compound, space group, system, functional, volume [Å³ per atom], experiment
In3AlP2As2, C2, -, HSE06, 25.5, -
Cd5S4Te, No. 119, -, HSE06, 27.3, -
Y2ZnGeN4, No. 82, -, r2SCAN+D3(BJ)-ATM, 14.4, -
rhombohedral bismuth triselenide, -, uniaxial strain ε = -3% along [0001], rVV10, 29.5, unstrained Bi2Se3 (R-3m): volume 28.38 Å³/atom (diffraction)
AgHg2AlTe4, I-42m, -, PET-OMat-S+D3(BJ) (machine-learned potential), 32.5, -
gamma-cuprous iodide, -, -, PET-OMAD-S+D3(BJ) (machine-learned potential), 25.4, volume 29.08 Å³/atom (diffraction)
RbCs2As, Fm-3m, -, PET-MAD-S 1.6 (machine-learned potential), 41.6, -
Zr2RuAl3, No. 166, -, HISS, 16.9, -
SrNiSiN, No. 129, -, r2SCAN, 15.5, -
HfGaZn, No. 74, -, SG4, 16.0, -
RbICl2, P63/mmc, -, WC, 45.8, -
VWCN, P3m1, +1.6% uniaxial strain along [11-20], r2SCAN+SOC, 9.7, -
Mg2Zn2HfSnO8, C2/m, -, HSE06, 11.6, -
Lu3CuO6, P-1, +1% uniaxial strain along [100], HSE06, 12.3, -
Nb2CrMn, No. 225, uniaxial strain ε = -1% along [001], LDA, 13.7, -
BaSr2GaO, No. 123, -, HSE06, 28.7, -